Simulation summary

With DFT-r2SCAN, we obtain for ThCr2Si2 (space group I4/mmm) a volume per atom of 17.9 Å³/atom.
With HSE06 with independent particles, at long wavelengths, we obtain for Co3RbO6 (space group #12) a static-limit birefringence Δn(0) at the HSE06 independent-particle level of 0.462 and a static refractive index (HSE06, independent-particle approximation) of 2.20.
Calculations on ordered MoTe0.5Se1.5 (space group #57) with r2SCAN+rVV10 yield a density of 7.00 g/cm3, an energy above the convex hull of competing phases of 9 meV per atom and an energy of cohesion of 4.40 eV per atom.
Calculations on GaNaK2As2 (space group #72) with r2SCAN+rVV10 yield a volume per atom of 26.8 Å³/atom. Measurements on it find a volume of 27.31 Å³/atom (diffraction).
Calculations on the (10-10) facet of BiCaNa (space group #189) with DFT-r2SCAN yield a surface energy γ of 0.61 J/m^2.
Calculations on Sc3AsTe3 (space group I4132) with DFT-r2SCAN yield a volume per atom of 26.9 Å³/atom.
Calculations on the (010) facet of CrB-type WB with DFT-r2SCAN yield a work function Φ of 4.56 eV.
With a symmetry test for piezoelectricity, we obtain for YMoO3 (space group Pnma) a maximum thickness-extensional electromechanical coupling k_t² of 0.0 %, a highest longitudinal piezoelectric charge constant of 0.0 pC/N, a magnitude of d_33 along [001] of 0.0 pC/N, a maximum longitudinal piezoelectric constant e_33 of 0.00 C/m2, a largest transverse piezoelectric stress coefficient e31,f of a film clamped in plane of 0.00 C/m2 and a maximum piezoelectric voltage constant g_33 of 0.0 mV m/N.
Calculations on ScBi3O6 (space group #148) with strained cells' stresses (r2SCAN+rVV10) yield a longitudinal elastic constant c_l (input to AMSET) of 131 GPa.
With DFT-HSE06, we obtain for K4CdP2 (space group R-3m) a volume per atom of 36.5 Å³/atom.
Calculations on NbTi2C (space group #12) with DFT-r2SCAN yield a shear modulus of 55 GPa and an E of 148 GPa.
With r2SCAN+rVV10, we obtain for LaRhTeO6 (space group P-31c) a volume per atom of 13.6 Å³/atom.
Calculations on the (010) surface of Rb2Pb2Pt2O7 (space group P-1) with DFT-r2SCAN yield an E_vac − E_VBM of 3.36 eV.
Calculations on L12 Zn3Ti with DFT-r2SCAN yield a total magnetic moment per atom of 0.00 μ_B/atom.
With DFT-r2SCAN, we obtain for Sc2O3 (space group #167) a phononic thermal conductivity κ_ph parallel to the crystallographic a axis at 300 K from the BTE at the r2SCAN level of 15.52 W m⁻¹ K⁻¹, a b-axis κ_l at T = 300 K obtained by solving the BTE with the r²SCAN functional of 15.52 W m⁻¹ K⁻¹, a c-axis lattice thermal conductivity at 300 K from the Boltzmann transport equation with r2SCAN of 15.52 W m⁻¹ K⁻¹, a mean free path above which phonons carry half of the heat at 300 K (Boltzmann transport, r²SCAN) of 50.8 nm, a directionally averaged lattice thermal conductivity κ_l at 300 K for a monoisotopic composition (Peierls–Boltzmann equation, r2SCAN) of 15.53 W m⁻¹ K⁻¹ and a four-phonon (4ph) share of scattering among the phonons responsible for heat transport at 300 K from the Peierls–Boltzmann equation in r2SCAN of 3.5 %. In experiments on Sc2O3 (Ia-3), the thermal conductivity is 16.5 W/(m K) (single crystal) and the thermal conductivity is 18 W/(m K) (295 K).
Calculations on the (10-17) surface of CsLaTe2 (space group R-3m) with r2SCAN+rVV10 yield a surface energy γ of 0.40 J/m^2.
Calculations on SnLi2GeS4 (space group #8) with DFT-HSE06 yield a calculated energy band gap of 2.70 eV.
Calculations on In4HgP4S (space group #82) with DFT-r2SCAN yield a total magnetic moment per atom of 0.00 μ_B/atom.
With DFT-r2SCAN, we obtain for LaNb2O6 (space group C2/m) a density of 5.45 g/cm3, an energy above the convex hull of competing phases of 70 meV per atom, an energy of cohesion of 6.90 eV per atom and a N(E_F) of 0.08 per eV per atom.
With DFT-r2SCAN, we obtain for Ga2Ge2O7 (space group P21/c) a calculated energy band gap of 3.36 eV.
With phonons at Γ and the response to a field (r2SCAN), we obtain for Ag2InGaTe4 (space group I-4) a static dielectric constant used in AMSET of 12.3 and an effective polar phonon energy of 20 meV.
Calculations on VAl3O6 (space group #146) with r2SCAN+U yield a maximum local magnetic moment of 1.53 Bohr magnetons, a volume magnetization μ_0M of 0.00 T and an energy change from FM to the most stable non-FM ordering of -2 meV per magnetic atom.
Calculations on V3Mg2O8 (space group #186) with r2SCAN+U (remark: the magnetic order is undecided) yield a maximum local magnetic moment of 0.81 Bohr magnetons, a volume magnetization μ_0M of 0.26 T and an energy change from FM to the most stable non-FM ordering of 0.0 meV per magnetic atom.
Calculations on VNbO4 (space group #14) with r2SCAN+U yield a volume per atom of 10.8 Å³/atom.